Calculated properties

According to PET-MAD-S 1.6 (machine-learned potential), BC2Li2 [I4/mmm] (remark: without LO-TO splitting) has a top zone-centre optical mode of 1569 cm-1. At the PBE level, O6PbSr2Ti [P4/mmm] shows a volume per atom of 14.0 Å³/atom. At the r2SCAN level, ordered Ga0.5Al0.5As [Cm] shows a density of 4.482 g/cm3, an avg. NN distance rNN of 2.453 Å, an a of 20.77 Å, a unit cell dimension b of 4.003 Å, a c lattice constant of 6.591 Å and a β angle of the conventional unit cell of 90.00 degrees. According to LDA, ZnSnN2 [P-6m2] has a near-Fermi-level density of states (DOS, window half-width ≈ 0.2 eV) of 0.264 states/eV per atom. At the PET-OMat-S (machine-learned potential) level, Ge15Pb [P3m1] (remark: without LO-TO splitting) shows a top zone-centre optical mode of 270 cm-1. According to r2SCAN, 4H-SZn (initial symmetry P63mc, configuration 2) has a total energy with respect to the P63mc structure (form 1) of 0.85 meV per atom. According to r2SCAN+rVV10, ZnSnO3 [C2/m] (+1.5% uniaxial strain along [001]) has a theoretical energy band gap of 1.18 eV. Measurements on unstrained ZnSnO3 (R-3) find an optical gap of 3.7 eV (at an unstated temperature, by optical absorption). According to PBEsol, GaAlN2 [Pmn21] has a maximum first-shell bond length around nitrogen of 1.956 Å. According to PBEsol, Cd3Ga [R-3m] has a ΔEf of 0.04 eV/atom. At the MACE-MPA-0 (machine-learned potential) level, GaTaO4 [P3121] (remark: without LO-TO splitting) shows a top zone-centre optical mode of 894 cm-1. At the PBE level, ordered Hf0.5Ti0.5Si [Pmc2_1] (uniaxially strained by -1% along [010]) shows a near-Fermi-level density of states (DOS, window half-width ≈ 0.2 eV) of 0.262 states/eV per atom. According to PBEsol, AuCl6CsInRb [F-43m] (lattice parameters set to CsRbAgInCl6 values) has an avg. NN distance rNN of 2.771 Å and a mean bond length between the Au site and its 6 nearest neighbours of 2.629 Å.